Computed values

| Crystal | Symmetry | Case | Theory | Remark | Result | experiment |
|---|---|---|---|---|---|---|
| BaHgSe<sub>2</sub> | Amm2, no. 38 | +2% uniaxial strain along [100] | r2SCAN+D3(BJ)+SOC | - | mean atomic volume 31.4 Å³/atom | unstrained BaHgSe2 (Pmc21): volume 30.76 Å³/atom (153 K, diffraction) |
| InSe | C2/m, no. 12 | -4.5% uniaxial strain along [001], other dimensions held | vdW-DF2 | - | lowest Γ-point phonon frequency excluding acoustic modes (imaginary reported as negative) 51.45 cm^-1 | - |
| Rb<sub>2</sub>MoOBr<sub>5</sub> | I4mm, no. 107 | - | mBEEF | - | E<sub>form</sub> -1.58 eV/atom | - |
| GaVO<sub>4</sub> | Fd-3m, no. 227 | - | AM05 | - | calculated bandgap 3.07 eV | - |
| CrIr<sub>2</sub> | Fmmm, no. 69 | - | r2SCAN | - | mean atomic volume 13.3 Å³/atom | - |
| L12 TiAl3 | Pm-3m | - | PBEsol+SOC | - | DOS within ~0.2 eV of E<sub>F</sub> 0.595 states/eV per atom | - |
| Ta<sub>3</sub>TiCN<sub>3</sub> | Pm, no. 6 | - | r2SCAN | - | E<sub>form</sub> -1.12 eV/atom | - |
| Nb<sub>2</sub>Ru | P4/mmm, no. 123 | - | LDA | - | E<sub>form</sub> -0.16 eV/atom | - |
| LuOBr | P4/nmm, no. 129 | on the lattice of LaOBr | WC | - | calculated bandgap 3.05 eV | - |
| Te<sub>4</sub>Sb<sub>3</sub>AsI<sub>4</sub> | Cm, no. 8 | - | SevenNet-l3i5+D3(BJ) (machine-learned potential) | - | polycrystalline shear modulus in the Voigt-Reuss-Hill approximation 8.38 GPa; isotropic Young's modulus in the Voigt–Reuss–Hill (VRH) scheme 22.07 GPa; highest zone-center phonon frequency of the computed cell 178.1 cm^-1; formation energy referenced to the P21/m phases of TeAsI and TeSbI 4.610 meV per atom; Hill-averaged Poisson ratio 0.317 | - |
| AgInSO<sub>5</sub> | C2/c, no. 15 | - | r2SCAN+D3(BJ)-ATM | doubtful: it includes the strain energy of another functional's geometry | E<sub>form</sub> -1.36 eV/atom | - |
| NaCl-type SrO | - | -0.8% biaxial strain in the (001) plane | r2SCAN+D3(BJ)-ATM | - | ε(0) 16.1 | unstrained SrO (Fm-3m): static permittivity 13.3 (273 K, at 2 MHz) |
| ordered Sn<sub>0.5</sub>Si<sub>0.5</sub>O<sub>2</sub> | Cmmm, no. 65 | -1% uniaxial strain along [001] | r2SCAN | - | calculated lowest direct band-gap energy E<sub>dir</sub> 3.031 eV | - |
| BaZnO<sub>2</sub> | Cmcm, no. 63 | - | r2SCAN | - | a-axis length 3.479 Å; cell parameter along the b axis 11.99 Å; c 5.954 Å; volumetric mass density 6.277 g/cc; ⟨d<sub>NN</sub>⟩ 2.175 Å; shortest O–neighbor distance in the first coordination shell 1.972 Å | - |
| antiperovskite Mn<sub>3</sub>PtN | Pm-3m, no. 221 | on the lattice of Mn3CuN | PBEsol+DMFT | - | calculated bandgap 0.00 eV | - |
| Sb<sub>2</sub>OSTe | C2/m, no. 12 | - | HSE06+D3(BJ) | - | E<sub>form</sub> -0.57 eV/atom | - |